Computed values

According to DFT (r2SCAN), Li2AgGa2 (R-3m) has an E$_{form}$ of -0.23 eV atom⁻¹.

At the r2SCAN+rVV10 level, BaAuSn (Imm2, no. 44) shows a total magnetic moment per atom of 0.00 Bohr magnetons per atom.

At the DFT (r2SCAN) level, L12 MnPt3 (Pm-3m) shows a total magnetic moment per atom of 1.14 Bohr magnetons per atom. Measurements on MnPt3 (Pm-3m) find a net moment of 1.01 μB/atom (give or take 0.08, on a bulk sample).

At the DFT (r2SCAN) level, O'3-NaNiO2 (C2/m) shows a calculated density of 4.83 g/cm^3, an energy above the convex hull of competing phases of -24 meV atom⁻¹ and a cohesive energy per atom of 4.26 eV atom⁻¹. Measurements on it find a density of 4.72 g/cm³ (monoclinic low-temperature form).

At the anisotropic Eliashberg theory in r2SCAN level, Sr4In3 (R-3) shows an anisotropic Eliashberg T$_c$ (r2SCAN, with any spin-orbit correction) of 0.9 K.

At the isotropic Eliashberg theory in r2SCAN level, hexagonal ZrP shows a r2SCAN-based isotropic Migdal–Eliashberg critical temperature corrected for spin-orbit interaction where applicable of 0.0 K.

At the r2SCAN, with independent particles level, Sc$_6$SbSe$_3$ (P2$_1$/m, no. 11) shows an imaginary part of the film's refractive index at 365 nm of 1.62 and a refractive index n of the film at 365 nm of 2.18.

At the DFT (r2SCAN) level, BeSO$_4$ (I$\bar{4}$, no. 82) shows an E$_{form}$ of -1.98 eV atom⁻¹. As measured, BeSO4 (I-4) has a formation enthalpy of -288.05 kcal/mol, or -2.0818 eV/atom (α, 298 K).

According to hybrid DFT (HSE06), CuGa3As2Se2 (P-4m2) has a 300 K lattice thermal conductivity (LTC) along a from the Peierls–Boltzmann equation using HSE06 of 11.57 W/mK, a bb component of the lattice thermal conductivity tensor at 300 K (BTE with HSE06 force constants) of 11.57 W/mK, a c-axis κ$_l$ at T = 300 K obtained by solving the BTE at the HSE06 level of 6.09 W/mK, a Λ at κ$_{cum}$/κ$_L$ = 0.5 (HSE06 phonon BTE, 300 K) of 151.5 nm, a direction-averaged LTC in the isotopically pure limit at 300 K (phonon BTE at the HSE06 level) of 9.87 W/mK and a fraction of the scattering of heat-carrying phonons arising from four-phonon (4ph) processes in an HSE06 Boltzmann transport calculation at 300 K of 12.1 %.

At the hybrid DFT (HSE06) level, TlPt2S3 (P-3m1) shows a calculated VBM–CBM gap of 1.58 eV.

According to DFT (PBEsol), MgCoZn (P$\bar{4}$m2, no. 115) has an e-ph-limited resistivity at 300 K, minimised over current direction of 14.31 μΩ cm, an average current spin polarisation with electron–phonon scattering alone of 76 %, an absolute value of the average spin polarisation of the phonon-limited current of 76 % and a max. current spin polarization P$_{max}$ over all directions (e–ph scattering only) of 78 %.

At the hybrid DFT (HSE06) level, CdS (P6$_3$mc, no. 186) shows a calculated VBM–CBM gap of 2.12 eV. As measured, CdS (zincblende, F-43m) has a band gap of 2.53 eV.

According to DFT (r2SCAN), Ag2InGaTe4 (I-4) has a phonon thermal conductivity κ$_{ph}$ in the direction where it is highest, from the Boltzmann equation with r2SCAN at 300 K of 1.71 W/mK and a proportion of κ$_{lat}$ remaining with grain-boundary scattering in 50 nm grains at 300 K (r²SCAN meta-GGA) of 42.6 %.

According to DFT (r2SCAN), PbSiO4 (P3121) has a calculated density of 5.74 g/cm^3, an energy above the convex hull of competing phases of 192 meV atom⁻¹ and a cohesive energy per atom of 4.94 eV atom⁻¹.

At the Boltzmann equation in r2SCAN, with V's mass set to 157 level, Ca$_5$VO$_6$ (C2/m, no. 12) (temperature: 300, mass of: V, mass: 157.0) (remark: without scattering by spins) shows a b-axis lattice thermal conductivity at 300 K (BTE, r2SCAN) with the atomic mass of one element changed of 10.86 W/mK and a κ$_L$ along c at 300 K (r2SCAN BTE, mass of one atomic species changed) of 10.61 W/mK.

According to DFT (r2SCAN), Sr$_4$Se$_3$ (R$\bar{3}$m, no. 166) has an atomic volume of 34.9 A^3/atom.

At the phonons alone in PBEsol, with the spins held in order, at 300 K level, Fe$_2$Pt$_3$Al (Cmmm, no. 65) shows an electronic mean free path ℓ (300 K, phonon scattering only) of 22.6 nm and a resistivity due to electron-phonon scattering at 300 K of 9.89 μΩ cm.

According to r2SCAN+rVV10, rhombohedral K$_2$Sn$_2$O$_3$ has a shear modulus of elasticity of 26 GPa and a modulus of elasticity of 63 GPa.

According to hybrid DFT (HSE06), CuGaTeS (Cc, no. 9) has a calculated smallest direct band-gap energy E$_g$,dir of 1.63 eV.

At the DFT (r2SCAN) level, VMo$_2$C$_2$ (R$\bar{3}$m, no. 166) shows a calculated density of 8.04 g/cm^3, an energy above the convex hull of competing phases of 78 meV atom⁻¹, a cohesive energy per atom of 6.48 eV atom⁻¹ and a D(E$_F$) of 0.51 per eV per atom.

At the phonons at Γ and the response to a field (r2SCAN) level, MgCd$_7$O$_8$ (P3m1, no. 156) shows an ε$_{static}$ as supplied to AMSET of 10.5 and an effective polar phonon frequency in energy units of 57 meV.

At the hybrid DFT (HSE06) level, InAlSeS$_2$ (Cmc2$_1$, no. 36) shows a calculated VBM–CBM gap of 2.79 eV.

According to DFT (r2SCAN), Ti$_2$Nb$_8$Mo (C2/m, no. 12) has a shear modulus of elasticity of 42 GPa and a modulus of elasticity of 116 GPa.

At the hybrid DFT (HSE06) level, brownmillerite-type Ca$_2$Al$_2$O$_5$ shows an E$_{form}$ of -3.13 eV atom⁻¹. Experiment gives Ca2Al2O5 (amorphous) a formation enthalpy of -695 kcal/mol, or -3.35 eV/atom (298 K, glass).

According to DFT (r2SCAN), Sr$_2$Sb$_2$O$_7$ (Imma, no. 74) has an atomic volume of 13.6 A^3/atom.

According to DFT (r2SCAN), Ag$_2$CdGeTe$_4$ (I$\bar{4}$2m, no. 121) (temperature: 300) (remark: without scattering by electrons) has a phonon thermal conductivity κ$_{ph}$ in the direction where it is highest, from the Boltzmann equation with r2SCAN at 300 K of 1.15 W/mK, a lattice contribution to the thermal conductivity at 300 K (directional average, single isotope per element, r2SCAN + BTE) of 1.09 W/mK, a κ$_L$ along a at 300 K (BTE, r2SCAN) of 1.15 W/mK, a lattice thermal conductivity along the b axis at 300 K (BTE, r2SCAN) of 1.15 W/mK and a lattice thermal conductivity along [001] at 300 K obtained by solving the BTE with r2SCAN force constants of 0.95 W/mK.

According to hybrid DFT (HSE06), double perovskite La$_2$MgPtO$_6$ has a calculated smallest direct band-gap energy E$_g$,dir of 3.97 eV, a calculated density of 7.94 g/cm^3 and an energy above the convex hull of competing phases of -59 meV atom⁻¹.

At the Boltzmann equation in r2SCAN+U level, CuMnVO$_4$ (Cmcm, no. 63) shows a mean phonon Γ/ω at 300 K (r2SCAN+U BTE) of 14.44 %.

According to r2SCAN+U, quasi-harmonic to first order, Sr$_{10}$Fe$_{10}$O$_{29}$ (Pmmm, no. 47) has an orientation-averaged CLTE at 300 K calculated with r²SCAN+U of 13.6 10⁻⁶/K, a r2SCAN+U mean CLTE, 300 K to 1000 K of 15.3 10⁻⁶/K, an average Grüneisen parameter at 300 K (r2SCAN+U) of 2.01, an isochoric thermal pressure coefficient γ$_V$ at 300 K from r2SCAN with a Hubbard U correction of 5.96 MPa/K, an α$_a$(300 K) from r2SCAN+U of 13.7 10⁻⁶/K and a lattice thermal expansion coefficient (1/b)(db/dT) at 300 K from r2SCAN with a Hubbard U correction of 14.7 10⁻⁶/K.

According to AMSET without the carriers' screening of phonons (r2SCAN's bands fitted to HSE06's, with spin-orbit coupling), In$_3$GaP$_4$ (P$\bar{4}$3m, no. 215) has a p-type carrier mobility at 600 K computed with AMSET of 47 cm²/Vs, a peak thermoelectric power factor (PF) for holes calculated with AMSET at 600 K of 40.7 μW/(cm K²), an AMSET thermopower at 600 K for 10¹⁹ cm⁻³ hole doping of 435 uV/K, a peak p-type ZT at 600 K with an assumed lattice thermal conductivity of 1.09, a second-best-axis μ$_p$ at 600 K computed with AMSET of 47 cm²/Vs and a Fröhlich scattering rate for holes in the pristine material at 600 K of 57.3 per ps.

According to DFT (r2SCAN), the (201) surface of SrPd2Sb2 (P4/nmm) has a vacuum work function of 3.76 eV.

At the r2SCAN+rVV10 level, a Cs$_2$GeSe$_3$(010) slab (C2/m, no. 12) shows a surface energy σ of 0.22 J m⁻².